Simulation summary

| formula | symmetry | case | method | remark | mean atomic volume [Å³/atom] | experimental value |
|---|---|---|---|---|---|---|
| Sn2HfRuO6 | Fm-3m, #225 | - | SCAN | doubtful: the run may have ended in a false, metastable or unconverged electronic or spin state | 12.8 | - |
| CuF | P63mc | - | SevenNet-0 (machine-learned potential) | doubtful: it relaxed to a cell whose proportions differ from the given one's by over 8% | 12.5 | - |
| ordered InSb0.5As0.5 | I2_12_12_1, #24 | - | PBE | - | 32.9 | - |
| 10H-carborundum | P3m1, #156 | -1.2% uniaxial strain along [0001] | EDIP (force field) | - | 10.3 | unstrained SiC (P3m1): volume 10.34 Å³/atom (diffraction) |
| Ta2CN | P-6m2, #187 | - | r2SCAN | - | 11.1 | - |
| Lu4AlNbO10 | Cc, #9 | +4.5% biaxial strain in the (001) plane | PBE | - | 15.4 | - |
| HfSnO4 | Cmmm | -1.2% uniaxial strain along [100] | PET-OMAD-S (machine-learned potential) | - | 12.2 | - |
| Pb3ZrTi2O9 | P4mm | +1% uniaxial strain along [001] | LDA | - | 12.8 | - |
| AuSbTe2 | R3m, #160 | -1.5% biaxial strain in the (0001) plane | PBE | - | 27.6 | - |
| GeSi5 | Imm2, #44 | at 6 GPa | GFN1-xTB (tight binding) | - | 21.1 | - |
| K2NaCl3 | P-3m1 | P-3m1 order with 17% unlike pairs | SevenNet-l3i5 (machine-learned potential) | - | 29.1 | - |
| HfPt3Te8 | C2/m, #12 | - | r2SCAN+rVV10 | doubtful: it relaxed to a cell whose proportions differ from the given one's by over 8% | 28.0 | - |
| Ta4SSe7 | P3m1 | - | PBE+D3(BJ) | - | 20.8 | - |
| YSc2N3 | P-3m1, #164 | - | r2SCAN+rVV10 | - | 12.4 | - |
| ordered Sn1.5Si1.5P4 | P-6, #174 | - | PET-OMat-S (machine-learned potential) | - | 25.6 | - |
| alpha-quartz germanium(IV) oxide | - | - | PBEsol | - | 13.6 | volume 13.54 Å³/atom (298 K, diffraction) |